{"compound": "MoCo5Si4", "space_group": "P4/mmm", "method": "r2SCAN meta-GGA", "theoretical band gap [eV]": 0.00}
{"compound": "Ga7AlTe2Se6", "space_group": "P3m1", "system": "at 4 GPa", "method": "HSE06+D3", "theoretical band gap [eV]": 1.14}
{"compound": "La3YLu2O9", "space_group": "P3m1", "system": "[0001] axis strained by +1.5%, remaining dimensions unchanged", "method": "GGA-PBEsol", "theoretical band gap [eV]": 3.65}
{"compound": "AlOBr", "space_group": "Pmmn", "method": "HSE06+BSE", "E_b (lowest direct exciton) [eV]": 0.929, "index of refraction n at a wavelength of 589 nm accounting for electron-hole attraction": 2.011}
{"compound": "AuSbTe2", "space_group": "Amm2", "method": "DFT-LDA", "N(E) within ~0.2 eV of E_F [states/eV per atom]": 0.396, "mean Fermi speed [10⁵ m/s]": 8.887}
{"compound": "YInCu2Te4", "space_group": "P2/m", "method": "r2SCAN meta-GGA", "V/N [Å3/atom]": 28.2}
{"compound": "FeCu7", "space_group": "I4/mmm", "method": "PBEsol+DMFT", "largest local d moment surviving at long times in the paramagnet [μ_B]": 2.354, "maximum instantaneous local moment of a d shell [μ_B]": 2.575}
{"compound": "coesite (SiO2)", "space_group": "C2/c", "system": "-2% biaxial strain in the (100) plane", "method": "GW (G0W0@r²SCAN)", "theoretical smallest valence-to-conduction band gap at the same k-point [eV]": 9.465, "median photon energy of the optical transitions [eV]": 17.19, "experiment": "unstrained SiO2 (P42/mnm): optical gap 8.75 eV (single crystal, 290 K, optical absorption threshold)"}
{"compound": "PtNi4", "space_group": "I4/mmm", "system": "spins ferromagnetic", "method": "r2SCAN meta-GGA", "net spin moment [μ_B/atom]": 0.67}
{"compound": "YUO4", "space_group": "P4/mmm", "system": "+2.4% biaxial strain in the (001) plane, other dimensions held", "method": "GGA-PBEsol", "⟨d_NN⟩ [Å]": 2.304, "shortest Y–neighbor distance in the first coordination shell [Å]": 2.364, "longest center-to-vertex distance in the Y coordination polyhedron [Å]": 2.364}
{"compound": "SnReSe4", "space_group": "P2/m", "method": "DFT-LDA", "net spin moment [μ_B/atom]": 0.06}
{"compound": "HfIr2NiGe2", "space_group": "P-4m2", "method": "GGA-PBEsol", "density ρ [g/cm3]": 13.74, "⟨d_NN⟩ [Å]": 2.567, "unit-cell parameter a [Å]": 3.734, "c [Å]": 6.647, "mean Ir-site bond distance (CN = 9) [Å]": 2.655}
{"compound": "Al3Se2S", "space_group": "P3m1", "system": "at 3 GPa", "method": "rev-vdW-DF2", "elastic modulus C33 [GPa]": 77.69, "elastic modulus C44 [GPa]": 19.11, "ν_VRH": 0.275}
{"compound": "Be3Hg5S7Se", "space_group": "P3m1", "method": "GGA-PBEsol", "E_f [eV atom⁻¹]": -0.37}
{"compound": "Ga5Al3Te3Se5", "space_group": "P3m1", "system": "at 0.5 gigapascals", "method": "r²SCAN+D3(BJ)", "directionally averaged hole effective mass (harmonic mean) [m_0]": 0.306}
{"compound": "Pd3Ni3GeSi5", "space_group": "P4mm", "method": "HSE12s", "N(E) within ~0.4 eV of E_F [states/eV per atom]": 0.225}